formula; symmetry; system; functional; remark; result; measured
SiSn; Cm; -; GGA-PBEsol; -; atomic volume 26.7 Å³ per atom; -
Hf4Se3S5; P3m1; -; PBEsol+D3(BJ); -; enthalpy of formation -1.56 eV per atom; -
WMo3Te8; Pmm2; +1.5% shear strain between [010] and [001]; rSCAN; -; theoretical lowest direct bandgap 0.909 eV; -
Cd7SSe2Te4; Cm; -0.8% biaxial strain in the (001) plane; GGA-PBE; -; "energy relative to the unstrained structure 0.696 meV atom⁻¹; average in-plane normal stress (+ tensile, − compressive) -0.342 GPa"; -
HfZrGe2O8; C2/m; +0.5% uniaxial strain parallel to [010]; GGA-PBE; -; "longest Hf bond length in the first coordination shell 2.113 Å; average strain perpendicular to the loading direction -0.163 %"; -
zirconium(IV) nitride; I-43d; -; GGA-PBEsol; doubtful; D_calc 5.065 g/cc; Zr3N4 (phase not stated): density = 5.9 g/cm³
Ag2O3; Fdd2; +0.8% uniaxial strain along [001]; GGA-PBE; -; effective mass of electrons 1.03 mₑ; -
TaNiGa2; I4/mmm; -; SevenNet-l3i5 (machine-learned potential); -; wavenumber of the lowest-lying optical phonon at the Brillouin zone centre (negative if imaginary) -153.5 cm-1; -
Li2TaNbO6; C2; -; GGA-PBE; -; harmonic average of the effective mass of holes over crystal directions 1.570 mₑ; -
CaMnAsBi; I4/mmm; +1.5% biaxial strain in the (001) plane; GGA-PBE; -; net spin moment 0.00 Bohr magnetons per atom; -
HZO; Pc; -; PBE0@PBE; -; theoretical energy band gap 6.68 eV; -
NiMn; P4/mmm; -0.75% uniaxial strain parallel to [001]; r2SCAN meta-GGA; doubtful; DOS within ~0.4 eV of EF 0.660 states/eV per atom; -
Pb2GaSbO6; P4/mmm; +0.75% uniaxial strain parallel to [110]; GGA-PBEsol; -; theoretical lowest direct bandgap 0.654 eV; -
Si3Ge2Sn; Imm2; biaxially strained by +1% in the (001) plane; GW (G₀W₀@PBE); -; theoretical energy band gap 0.63 eV; -
AlB2N2P; P3m1; -; MACE-MPA-0 (machine-learned potential); -; "second-order elastic constant C44 89.96 GPa; Hill-averaged Poisson ratio 0.340; polycrystalline P-wave velocity 9.954 km s⁻¹; polycrystalline shear wave velocity 4.903 km s⁻¹; elastic Debye temperature θD 770.0 K"; -
TiIrO4; P21/c; -0.5% uniaxial strain parallel to [001]; PET-OMat-S (machine-learned potential); -; atomic volume 10.9 Å³ per atom; -
Mg3ZnO4; Pmmm; -; GGA-PBE; -; longest Zn bond length in the first coordination shell 2.166 Å; -
Fe20Pd3As6; Fm-3m; -; GGA-PBE; -; a-axis length 11.57 Å; -
Pb3SSe2; Immm; +2.4% biaxial strain in the (001) plane; SevenNet-0 (machine-learned potential); -; "energy relative to the unstrained structure 7.250 meV atom⁻¹; average in-plane normal stress (+ tensile, − compressive) 1.616 GPa"; -
Tl3Ga3Se2STe3; -; two-dimensional (2D) nanosheet; GGA-PBEsol; -; theoretical energy band gap 0.00 eV; -
Pt2NiAg2Cu7; Pmmm; -2.4% biaxial strain in the (001) plane; GGA-PBEsol; -; "longest Cu bond length in the first coordination shell 2.766 Å; strain component in the direction normal to (001) 3.313 %"; -
Ti4AlSiC2; Pm; external pressure of 15 GPa; GGA-PBEsol; -; "a-axis length 4.606 Å; length of lattice vector b 2.931 Å; length of lattice vector c 7.207 Å; D_calc 4.655 g/cc; average nearest-neighbor distance 2.117 Å; shortest C–neighbor distance in the first coordination shell 2.005 Å"; -
Sn4S3Se5; P3m1; -; r²SCAN+rVV10; doubtful; DOS within ~0.4 eV of EF 0.350 states/eV per atom; -
NaInBr4; P3m1; -; LDA+SOC; -; atomic volume 25.8 Å³ per atom; NaInBr4 (P212121): volume = 32.80 Å³/atom (diffraction)